First-principles data

formula; symmetry; case; method; remark; result; experimental value
monoclinic RuAsSe; P2_1/c; -; r2SCAN+rVV10; -; V/N 17 Å^3/atom; -
orthorhombic NaHoTi2O6; Pmn2_1; -; DFT-PBEsol; -; ΔE(f → empty bands) in the Hubbard-I limit 6.2 eV; -
cubic Na2Sn2O3; I2_13; compare: mixture; RPBE; -; "RPBE equilibrium volume 18.52 Å^3/atom; RPBE enthalpy of formation ΔH_f at 0 K -1.278 eV atom⁻¹"; -
rhombohedral yttrium orthoscandate; R3c; -; DFT-HSE06; -; calculated min. direct gap 6.27 eV; -
(HF)(NF3); P21; -; BSE on r2SCAN; -; "linear dichroism at the N 1s absorption edge 12.481 Mb; E_CBM − E_peak for the first N K-edge XANES peak (BSE) 9.4 eV"; -
monoclinic HgGaBSe4; Pc; -; r2SCAN, of the electrons alone, at long wavelengths; -; "birefringence 0.223; index of refraction 2.869"; -
orthorhombic antimony sulfide bromide; Pnma; -; HSE06+D3; -; ΔH_f -0.5 eV atom⁻¹; -
monoclinic Ca7Hg5O6Br12; Pm; -; DFT-r2SCAN; -; high-frequency dielectric constant ε_∞ (r2SCAN) 3.74; -
cubic Ba2ScPaO6; Fm-3m; -; r2SCAN+rVV10; -; V/N 16 Å^3/atom; -
trigonal Sn2(BF4)Cl3; P31m; -; the Bethe-Salpeter equation (on r2SCAN's bands); -; "E_b^BSE (lowest singlet exciton) 0.369 eV; first bright exciton energy above S_1 0.000 meV; total oscillator strength per unit volume of the lowest-energy bright exciton 0.69 per nm³"; -
monoclinic SrCaIBr3; P2_1; -; DFT-r2SCAN; -; V/N 34 Å^3/atom; -
γ-Cu3Sn; Fm-3m; -; DFT-r2SCAN; -; "mass per unit volume 9.13 g/cm³; energy relative to competing phases 89 meV/atom; cohesive energy per atom 3.65 eV atom⁻¹; DOS at the Fermi level 0.20 per eV per atom"; Cu3Sn (orthorhombic Cu3Ti type, Pmmn): density 8.9 g/cm³
triclinic Cu2NbCl7; P1; -; DFT-HSE06; -; calculated electronic band gap 1.3 eV; -
monoclinic K2MnBr2F4; C2/m; -; r2SCAN+U; -; "maximum atomic magnetic moment μ_max 2.67 μB; saturation magnetization 0.00 T; lowest energy among non-FM spin configurations, referenced to FM -1 meV per magnetic atom"; -
orthorhombic Au2O(SeO3)2; Pba2; -; r2SCAN+rVV10; -; net magnetic moment μ 0.0 μB/atom; -
orthorhombic Ca3SiO; C222_1; -; DFT-HSE06; -; "calculated min. direct gap 0.98 eV; mass per unit volume 2.60 g/cm³"; Ca3SiO (Pnma): band gap 0.87 eV (powder, diffuse reflectance)
trigonal Sr3Nb6Si4O26; P31m; -; DD-r2SCANH with spin-orbit coupling; -; excess of the smallest direct bandgap over the fundamental bandgap at the DD-r2SCANH level 0.00 eV; -
monoclinic hafnium tritelluride; P2_1/m; -; r2SCAN+rVV10, for the best-conducting or the mean polarisation; above a zero of ε1 at 2.57 eV that is too damped to count; energy of the first plasmon for the polarisation of highest conductivity or averaged over polarisations 17.89 eV; -
hexagonal Cu2SeS; P-6m2; -; r2SCAN, from the optical spectrum; -; intraband plasma energy ħω_p 3.27 eV; -
AlIBr2; Cm; -; r2SCAN with spin-orbit coupling; -; "VB-edge spin splitting Δ_v from r2SCAN 2 meV; Rashba parameter at the VBM (r2SCAN) 0.06 eV Å; r2SCAN share of the spin texture along one axis near the VBM 100 %; overall single-axis fraction of the VBM spin texture (r2SCAN) 64 %; CB-edge spin splitting Δ_c from r2SCAN 4 meV"; -
cristobalite-type boron arsenate; I-4; -; r2SCAN, averaged at 300 K; -; mean hole effective mass m_h* 3.08 m_0; -
tetragonal KZnVO4; I-4; -; DFT-r2SCAN; -; V/N 18 Å^3/atom; -
rhombohedral RbIrPbH6; R3m; -; DFT-r2SCAN; -; V/N 15 Å^3/atom; -
orthorhombic LaRhGa3; Cmcm; -; DFT-r2SCAN; -; "lowest principal value of ρ_e-ph at room temperature from the r2SCAN functional 27.14 μΩ cm; maximum-to-minimum directional resistivity ratio from the r²SCAN functional 1.71; Ziman resistivity ρ_e-ph at T = 77 K (r²SCAN) 6.03 μΩ cm; temperature coefficient of resistivity (TCR) due to electron-phonon scattering at room temperature, calculated with r2SCAN 0.353 % per K; Drude momentum relaxation time at room temperature calculated with r²SCAN 12.2 fs; plasma energy ħω_p (r2SCAN) 3.48 eV"; -